Calculated properties

With DFT (r2SCAN), we obtain for Ta2MoB4 (Immm) an E_form of -0.64 eV per atom.
Calculations on monoclinic TiPN3 (Cc) with DFT (r2SCAN) yield a calculated band gap of 2.41 eV.
With DFT (LDA), we obtain for cubic Li2SiCl6 (Fm-3m) a R(58.4 nm) from TDDFT of 7.0 %, a R(30.4 nm) from TDDFT of 0.28 %, a TD-DFT optical penetration depth δ_p at λ = 58.4 nm of 14.1 nm, a TD-DFT optical penetration depth δ_p at λ = 30.4 nm of 375.5 nm and a 1/e absorption depth at 30.4 nm normalised to that at 58.4 nm of 26.6.
Calculations on ramsdellite TiO2 (Pnma) with r2SCAN+rVV10 yield an E_form of -3.32 eV per atom. In the lab, TiO2 (phase not stated) shows a formation enthalpy of -944 kJ/mol (298 K).
With r2SCAN, harmonic, we obtain for 3R-copper aluminum oxide a lowest zone-center optical phonon frequency from r2SCAN (imaginary modes shown as negative) of 158 cm⁻¹, a highest zone-centre mode frequency from r²SCAN, neglecting LO–TO splitting of 773 cm⁻¹, a lowest cell-doubling phonon frequency (r2SCAN, negative if imaginary) of 77 cm⁻¹, a r2SCAN most negative phonon frequency (0 if no imaginary modes) of 0 cm⁻¹, a maximum phonon frequency (r2SCAN) of 881 cm⁻¹ and a mean vibrational frequency from the r²SCAN functional of 420 cm⁻¹. Experiment gives it a highest zone-centre phonon of 767.2 cm⁻¹ (rhombohedral delafossite, Raman spectroscopy).
Calculations on La5As2O10(N3) (C2/m) with r2SCAN+rVV10 yield a cell volume per atom of 15.5 Å³ per atom.
Calculations on tetragonal Y3V2N6 (I4/mmm) with DFT (r2SCAN) yield a resistivity ρ at 300 K of 58.2 micro-ohm cm.
Calculations on orthorhombic ZnGa2TiN4 (Pmn21) with DD-r2SCANH with spin-orbit coupling yield an offset of the lowest direct gap above the band gap computed with DD-r²SCANH of 0.27 eV.